Calculated properties

Task: estimate the r²SCAN result for cubic Nb3WO8 [#221] (+2.4% uniaxial strain along [111]).
Answer: volume 10.2 Å^3/atom

Task: estimate the LDA result for BaSrPd2Ge6 [Amm2].
Answer: volume 20.1 Å^3/atom

Task: estimate the TPSS result for orthorhombic RuPdCuGa [#47].
Answer: volume 13.4 Å^3/atom

Task: estimate the PBEsol result for PtPdSi4 [P4/mmm].
Answer: volume 15.9 Å^3/atom

Q: What does vdW-DF3-opt2 give for tetragonal Cd2AsI [#122] (at 3 GPa)?
A: The volume is 31.5 Å^3/atom.

Task: estimate the Stillinger-Weber (force field) result for orthorhombic ordered Hg0.5Zn0.5S [#33] (+1% biaxial strain in the (001) plane).
Answer: volume 22.5 Å^3/atom

Q: What does LDA give for tetragonal Ti4Se5 [#87]?
A: The volume is 17.6 Å^3/atom.

Task: estimate the HSE12s result for orthorhombic Nb2PtPd3 [#25].
Answer: volume 15.4 Å^3/atom

Q: What does PET-MAD-S 1.6+D3(BJ) (machine-learned potential) give for cubic LiTaRuSi [#216]?
A: The volume is 13.4 Å^3/atom.

Task: estimate the HSE06 result for rhombohedral MgSc2O [#160].
Answer: volume 17.3 Å^3/atom

Task: estimate the r²SCAN result for orthorhombic GaNbO4 [#30].
Answer: volume 10.6 Å^3/atom
When GaNbO4 (C2) is measured, the volume is 12.59 Å³/atom (diffraction).

Task: estimate the r²SCAN result for orthorhombic Cd4BeSe2Te3 [#44].
Answer: volume 30.0 Å^3/atom

Task: estimate the LDA result for RuNi3Ge2 [P4mm].
Answer: volume 12.2 Å^3/atom

Task: estimate the PBEsol result for rhombohedral AuGePSe [#160].
Answer: volume 22.6 Å^3/atom

Q: What does r²SCAN give for tetragonal ZrAlSe [#129]?
A: The volume is 19.9 Å^3/atom.

Task: estimate the HSE12s+SOC result for tetragonal VPt [#123] (-2% biaxial strain in the (001) plane).
Answer: volume 13.4 Å^3/atom
Experimentally, unstrained VPt (P4/mmm) has a volume of 14.08 Å³/atom (diffraction).

Task: estimate the HISS result for orthorhombic Cu3SeF2 [#71].
Answer: volume 13.6 Å^3/atom

Task: estimate the r²SCAN result for L12 Fe3Ge (+0.8% biaxial strain in the (001) plane).
Answer: volume 12.4 Å^3/atom
In the lab, unstrained Fe3Ge (P63/mmc) shows a volume of 12.21 Å³/atom (diffraction).

Q: What does r²SCAN+rVV10 give for tetragonal Nb5Co [#123]?
A: The volume is 16.6 Å^3/atom.

Task: estimate the r²SCAN-L result for rhombohedral ordered Ba0.5Sr0.5F [#166] (-1.5% biaxial strain in the (0001) plane).
Answer: volume 27.6 Å^3/atom

Task: estimate the LDA result for wurtzite-stannite Cu2HgGeS4.
Answer: volume 19.0 Å^3/atom
When Cu2HgGeS4 (I-42m) is measured, the volume is 19.84 Å³/atom (diffraction).

Task: estimate the PBEsol result for orthorhombic AgZrZn2 [#38].
Answer: volume 16.6 Å^3/atom

Task: estimate the PBEsol result for orthorhombic SnZn4Se5 [#44] (+1% biaxial strain in the (001) plane).
Answer: volume 24.7 Å^3/atom

Q: What does r²SCAN+D3(BJ)-ATM give for tetragonal LaGa2Ge2 [#139]?
A: The volume is 20.9 Å^3/atom.